First-principles data

As measured, unstrained IrMn (P4/mmm) has a volume of 13.53 Å³/atom (diffraction). L10 IrMn (P4/mmm) (+2.25% strain applied along the [001] axis) was studied in r2SCAN, where its volume equals 13.8 Å³/atom.
When LiGaSe2 (Pna21) is measured, the volume is 22.98 Å³/atom (diffraction). Within r2SCAN, chalcopyrite LiGaSe₂ is found to have a volume of 23.3 Å³/atom.
Experiment gives PdCu (Pm-3m) a volume of 13.34 Å³/atom (diffraction). PdCu (C2/m) was studied in PBEsol, where its volume equals 13.0 Å³/atom.
Hf2ZrGa3Al6 (Fmmm) was studied in rMS-RPBEl, where its volume equals 17.4 Å³/atom.
YZrIn (P6₃/mmc) was studied in MS1, where its volume equals 25.2 Å³/atom.
PbGe₃O₈ (P2/m) was studied in r2SCAN, where its volume equals 10.4 Å³/atom.
Within SevenNet-l3i5 (machine-learned potential), Ga5AlSb6 (Pmm2) is found to have a volume of 29.6 Å³/atom.
Within r2SCAN, Rb2CaThO4 (P2/m) is found to have a volume of 18.4 Å³/atom.